Calculated properties

Formula  Symmetry  System  measured  Method  Remark  Result
Zn5MgSe6  P-62m, hexagonal  -  -  SG4  -  lowest optical phonon at the zone centre (negative if imaginary) -131.8 cm⁻¹
Ni2SrBa3Sb2O12  P-4m2, tetragonal  -  -  CHGNet 0.3.0 (machine-learned potential)  -  lowest optical phonon at the zone centre (negative if imaginary) -74.66 cm⁻¹
Ba3SiS4O  R3m, rhombohedral  pressurized to 1 GPa  -  HSE  -  change in volume -2.344 %
C5FeO5  C2/c, monoclinic  pressurized to 1 GPa  C5FeO5 (C2/c) at ambient pressure: volume = 16.01 Å³/atom (diffraction)  r²SCAN+D3(BJ)  -  volume 14.0 Å³ per atom
Sc6Lu2SbAs7  Imm2, orthorhombic  -  -  MS-B86bl  -  volume 21.9 Å³ per atom
Bi2FeF8  C2/m, monoclinic  +1.5% (001) biaxial strain  -  HSE  -  longest distance from Bi to its first shell of neighbours 2.824 Å; strain normal to the (001) plane -1.606 %
FeAcO6I  P312, trigonal  -  -  MGGAC  -  largest spin moment on one atom 4.027 μB
IrKTe2  P-3m1, trigonal  -  -  Hartree-Fock+SOC  -  lowest optical phonon at the zone centre (negative if imaginary) 83.89 cm⁻¹
ScZr2N  P6_3/mmc, hexagonal  -  -  SevenNet-0 (machine-learned potential)  without LO-TO splitting  highest zone-center phonon frequency 395 cm⁻¹
SnHgS  Cmcm, orthorhombic  pressurized to 1 GPa  -  r²SCAN+rVV10  -  volume 25.5 Å³ per atom
BiLuC3N6  R3, rhombohedral  -1% (0001) biaxial strain  -  r²SCAN  -  volume 16.0 Å³ per atom
TiZrPb2O6  Pmm2, orthorhombic  +1.5% equibiaxial strain in (001), other strain components zero  -  r²SCAN+rVV10  doubtful  hole mass (harmonic mean over directions) 0.577 m_e
Fe8Ru  I4/mmm, tetragonal  -  -  TM  -  density of states within about 0.2 eV of the Fermi level 1.158 states/eV per atom; spin polarisation near the Fermi level 8.80 %; largest spin moment on one atom 1.348 μB
MoPO5  C2/c, monoclinic  pressurized to 6 GPa  -  GGA-PBEsol  -  largest spin moment on one atom 0.812 μB
Sc3Sb2Te  C2/c, monoclinic  -  -  r²SCAN  -  density of states within about 0.4 eV of the Fermi level 0.442 states/eV per atom; energy relative to the Immm order -0.168 meV/atom
Rh2SrSiGe  I4mm, tetragonal  -  -  PBEsol+DMFT  -  largest lasting moment of a d shell in the paramagnet 0.043 μB; largest instantaneous moment of a d shell 1.152 μB; mass enhancement of the quasiparticles 1.043